Pd4Mo4VTi3 in P-1, #2 by PBEsol → enthalpy of formation -0.37 eV per atom
GaAlHf6 in P-6m2, #187 by PBEsol (remark: doubtful: two programs disagree under PBEsol) → extinction coefficient at 589 nm 3.196
C14H14Cl2N2O4Pt in C2/c, #15, at p = 3 GPa by DD-r2SCANH → calculated band-gap energy 4.64 eV
AlInScN3 in P3m1, #156, under uniaxial strain of -1.2% in the [0001] direction by HSE06 → calculated band-gap energy 2.03 eV
Mg2SiGeP2As2 in P1, #1, ordered P1 structure with 50% unlike-atom pairs by HSE06 → crystallographic density Dx 3.315 g/cc, average nearest-neighbor distance ⟨dNN⟩ 2.363 Å, unit-cell edge length a 6.727 Å, lattice parameter b 6.732 Å, unit-cell parameter c 8.248 Å
hexagonal WC in P-6m2, #187 by BEEF-vdW → average DOS within approximately ±0.2 eV of the Fermi level 0.143 states/eV per atom, E − E(P4/nmm) -420.4 meV/atom
Hf2Y4As5P in Cm, #8, under uniaxial strain of -2.4% in the [010] direction by r2SCAN → unit-cell edge length a 21.00 Å, lattice parameter b 3.879 Å, unit-cell parameter c 6.918 Å, crystallographic density Dx 7.000 g/cc, average nearest-neighbor distance ⟨dNN⟩ 2.764 Å, shortest Y–X distance (X in the first shell) 2.818 Å
MgZn4SSe4 in R3m by PBEsol → hole effective mass (harmonic mean over directions) 0.310 m0
NaLi3Nb4O12 in Im-3m by HSE06 → CBM effective mass 0.40 m0
Ag2CaGeS4 in I-42m, #121, under uniaxial strain of -1.5% in the [001] direction by PBEsol → average DOS within approximately ±0.2 eV of the Fermi level 0.016 states/eV per atom, E_strain 0.817 meV/atom, tension-positive uniaxial stress -0.768 GPa
Pb2MoTi3 in Cmmm, #65 by SevenNet-l3i5 (machine-learned potential) → V/N 18.8 Å³ per atom
Ga2CuPd4Mn in P4/mmm, #123, at p = 3 GPa by v2-sregTM → magnetic moment 0.00 μB/atom
HgCdPb2Se4 in P3m1, #156 by optPBE-vdW (remark: doubtful) → hole effective mass (harmonic mean over directions) 0.233 m0
MnSnS3 in P21/m, spins alternating (010) planes by optB88-vdW → magnetic moment 0.00 μB/atom
NiMn4C2As in P-6m2, #187 by PBEsol (remark: without LO-TO splitting) → maximum zone-center phonon frequency (no LO-TO splitting) 635 cm^-1
RuTa in P4/mmm, #123, -0.5% (100) biaxial strain by TM → calculated band-gap energy 0.00 eV
CoCuInSb in P2/m, +0.8% uniaxial strain along [010] by r2SCAN → V/N 17.6 Å³ per atom
NaH6PO6 in P212121, #19, at p = 7.5 GPa by SevenNet-0 (machine-learned potential) → V/N 8.1 Å³ per atom; vs experiment: NaH6PO6 (P212121) at ambient pressure: volume = 9.77 Å³/atom (diffraction)
HgCd2Mg3Te6 in Cm, #8, under uniaxial strain of -1.5% in the [100] direction by PBEsol → CBM effective mass 0.10 m0
β-As2Te3, under uniaxial strain of +1.6% in the [0001] direction by r2SCAN+D3(BJ) → V/N 28.3 Å³ per atom; vs experiment: unstrained As2Te3 (C2/m): volume = 28.47 Å³/atom (diffraction)
Nb4SO7 in R3, #146 by HSE06 → calculated band-gap energy 0.00 eV
tetradymite (Bi2Te2S) in R-3m, #166 by r2SCAN+D3(BJ) → calculated minimum direct energy gap 0.584 eV; vs experiment: band gap = 0.22 eV (polycrystal, from the Seebeck coefficient against temperature)
PdHF6 in C2/m, #12, -0.75% (001) biaxial strain by r2SCAN+D3(BJ) → E_strain 0.690 meV/atom, half-trace of the in-plane stress tensor (compression negative) -0.359 GPa
Al4Cu4Se7S in Imm2, #44 by PBEsol → CBM effective mass 0.12 m0